r2SCAN run on AgLi2LaP2 (space group P-3m1), +3% uniaxial deformation along [0001] finished: strain energy Es = 5.777 meV/atom, σ (uniaxial, tension positive) = 3.337 GPa
HSE03 run on Ga2S2Te (space group I41md), -1.5% uniaxial strain along [100] finished: calculated minimum direct band gap = 2.881 eV
r2SCAN run on Pd2CuAs (space group Fm-3m) finished: formation energy from the elements = -0.20 eV atom⁻¹
SCAN run on Cs2Rb2CdP2 (space group R-3m) finished: calculated energy gap = 0.93 eV
r²SCAN0 run on ZrSe2 (space group R-3m) finished: calculated energy gap = 1.84 eV; vs experiment: ZrSe2 (P-3m1): band gap 1.18 eV
SG4 run on YPt (space group Cmcm) finished: DOS near EF (about ±0.2 eV) = 0.688 states/eV per atom, Fermi velocity averaged over the Fermi surface = 4.701 10⁵ m/s, intraband plasma frequency ωp (isotropic average) = 4.965 eV, ρ × λ (directional average) = 11.47 10⁻¹⁶ Ω m²
PET-OMAD-S (machine-learned potential) run on BaSr3In4N4 (space group I4mm) finished: formation energy from the elements = -0.48 eV atom⁻¹
PET-MAD-S 1.6 (machine-learned potential) run on TaHfW4Mo2 (space group P-4m2) finished: lowest ω_opt(Γ) (< 0 if imaginary) = 105.9 cm⁻¹
SevenNet-0 (machine-learned potential) run on YSc3C2S2 (space group P3m1) finished: formation energy from the elements = -1.35 eV atom⁻¹
TASK run on NaNCO (space group R-3), at 4 GPa finished: calculated energy gap = 6.56 eV
r2SCAN run on In2Al3P5 (space group Imm2) (remark: without LO-TO splitting) finished: highest-frequency Γ mode without LO–TO splitting = 442 cm⁻¹
HSE06 run on In5P4Sb (space group I-4), on the lattice of In5As4Sb finished: calculated energy gap = 0.57 eV